Computed values

Formula; Symmetry; Case; Method; Volume [A^3/atom]; experimental value
intermetallic La2CdPb; Amm2; -; RPBE; 34.6; -
IrCoGe (iridium cobalt germanide); P63/mmc; at 6 GPa; PET-MAD-S 1.6 (machine-learned potential); 12.4; -
matlockite-type BaFCl; -; -; r²SCAN; 23.3; volume = 23.25 Å³/atom (diffraction)
H4 K1 N2 Rb1; Pm; under uniaxial strain of +1.5% in the [100] direction; LDA; 12.7; -
Mn2 O1 Se1; P-6m2; at 6 GPa; PET-OMat-S (machine-learned potential); 16.3; -
intermetallic IrCu; R-3m; initialized in the CuPt-type phase; RPBE; 13.7; -
La2PbSnO6; R-3; -; SevenNet-0 (machine-learned potential); 16.5; -
Al2 As3 Ga2 Sb1; Amm2; under uniaxial strain of -0.75% in the [010] direction; GFN1-xTB (tight binding); 23.8; -
In2Al2GaN5 (indium aluminum gallium nitride); C2; -; GGA-PBE; 12.9; -
HfZrPtP (hafnium zirconium platinum phosphide); P21/m; -; PW91; 18.3; -
Ag; Fm-3m; -; GGA-PBE; 17.8; volume = 17.05 Å³/atom (293 K, diffraction)
Ge1 Sn1 Te2; Pmn21; (010) plane strained biaxially by -0.8%; rVV10; 31.6; -
LiFe6Ge4 (lithium iron germanide); R-3m; -; GGA-PBE; 13.0; volume = 13.13 Å³/atom (diffraction)
CdI2-type MgI2; P-3m1; +1.6% biaxial strain in the (0001) plane; r2SCAN+rVV10; 35.1; unstrained MgI2 (P-3m1): volume = 34.18 Å³/atom (150 K, diffraction)
K2TiWO6 (potassium titanium tungsten oxide); R3m; -; PET-OMAD-S (machine-learned potential); 12.1; -
KGeI3; Pm-3m; -; GGA-PBEsol; 39.7; -